Simulation summary

Sr$_{2}$CaTaO$_{6}$ in No. 12; SevenNet-0 (machine-learned potential); isotropic shear modulus μ (Hill approximation): 39.46 GPa; isotropic Young's modulus in the Voigt–Reuss–Hill (VRH) scheme: 104.8 GPa; largest normal-mode wavenumber at the simulation cell's Brillouin-zone center: 713.8 cm⁻¹; ν (Hill average): 0.328; isotropic aggregate V$_{P}$: 5.284 km/s; shear sound speed (polycrystalline): 2.674 km/s
antifluorite Mg2Ge in Fm-3m; PET-OMat-S (machine-learned potential); bulk modulus B: 51 GPa [lab value: bulk modulus = 54.6 GPa (single crystal, from measured single-crystal elastic constants)]
La$_{3}$Ni$_{2}$Ge$_{2}$ in No. 71; r2SCAN; volume per atom: 23.7 Å³/atom
SrAg$_{2}$GaSi in No. 107, (100)-oriented surface, 4.4 Å film; HSE06 (remark: doubtful: it includes the strain energy of another functional's geometry); γ$_{surf}$: 0.87 J m-2
Cu4C4N4Se3S in Cm; HSE06; ΔH$_{mix}$ relative to CuCNS (P63mc) and CuCNSe (P63mc): 2.373 meV atom⁻¹
Sr$_{2}$NiZn$_{2}$P$_{3}$ in No. 194, Zr at the Sr position (Zr$_{Sr}$), 1 in 12; r2SCAN; N(E) within ~0.4 eV of E$_{F}$: 0.234 states/eV per atom
Ca$_{6}$NiSb$_{2}$ in No. 189, Sn at the Sb position (Sn$_{Sb}$), 1 in 12; r2SCAN; N(E) within ~0.4 eV of E$_{F}$: 0.572 states/eV per atom
ScTiNi in P-62m, (10-10) surface, 3.6 Å film; HSE06 (remark: doubtful); E$_{vac}$ − E$_{F}$: 2.88 eV
Ti$_{2}$W in No. 11, (010)-oriented surface, 6.7 Å film; r²SCAN+SOC; calculated band gap E$_{g}$: 0.00 eV
A15 Nb$_{3}$Rh, Au at the Rh position (Au$_{Rh}$), 12.5% Au; HISS; N(E) within ~0.4 eV of E$_{F}$: 0.608 states/eV per atom
W$_{2}$Ru$_{3}$Co$_{3}$ in No. 187, vanadium at the W position (site 2 of 2), 1 in 6; PBEsol; N(E) within ~0.4 eV of E$_{F}$: 1.024 states/eV per atom
SrAgCu$_{2}$Sb$_{2}$ in No. 164; PET-MAD-S 1.6 (machine-learned potential); volume per atom: 22.1 Å³/atom
Mn5Si3-type pentaniobium trisilicide, Na at the Nb position (Na$_{Nb}$) (8-fold site), 1 in 20; SCAN+rVV10; N(E) within ~0.4 eV of E$_{F}$: 0.642 states/eV per atom
YInGaN$_{3}$ in No. 4; PET-OMat-S+D3(BJ) (machine-learned potential); bulk modulus B: 133 GPa
CrNi5 in P-62m, (10-10) surface, 3.7 Å film; HSE06 (remark: doubtful); E$_{vac}$ − E$_{F}$: 4.32 eV
Sr$_{2}$PtZn$_{7}$ in No. 21, Ni at the Zn position (Ni$_{Zn}$) (site 4 of 5), 1 in 21; vdW-DF2 (remark: doubtful: it includes the strain energy of another functional's geometry); substitution energy E$_{sub}$: 0.02 eV
rhombohedral antimony tritelluride, Cu at the Sb position (Cu$_{Sb}$), 12.5% Cu; HSE06; calculated largest energy gap near the Fermi level: 0.678 eV; calculated energy gap between occupied and unoccupied states: 0.000 eV [lab value: undoped Sb2Te3 (rhombohedral, R-3m): band gap = 0.3 eV]
Y2Se3 in R-3c; TASK; effective mass of electrons: 0.87 m₀
Nb2GaC in R-3m, Cd substituting for Ga, 1 in 7; HSE06; N(E) within ~0.4 eV of E$_{F}$: 0.345 states/eV per atom
CsRbNbI$_{6}$ in No. 216; r²SCAN+rVV10 (remark: doubtful: it includes the strain energy of another functional's geometry); formation energy from the elements: -1.36 eV/atom
AgSO4 in I-4, (100) surface, 11.7 Å film; HSEsol (remark: doubtful: it includes the strain energy of another functional's geometry); γ$_{surf}$: 0.16 J m-2
PdAuIn$_{2}$ in No. 225; MACE-MPA-0 (machine-learned potential); isotropic shear modulus μ (Hill approximation): 10.88 GPa; isotropic Young's modulus in the Voigt–Reuss–Hill (VRH) scheme: 31.32 GPa; C11: 96.18 GPa; C12: 80.67 GPa; C44: 13.66 GPa; ν (Hill average): 0.439
PdAu$_{3}$In$_{2}$ in No. 12; HSE06; calculated band gap E$_{g}$: 0.00 eV
HfCrRuAl in F-43m; MACE-MPA-0 (machine-learned potential); bulk modulus B: 163 GPa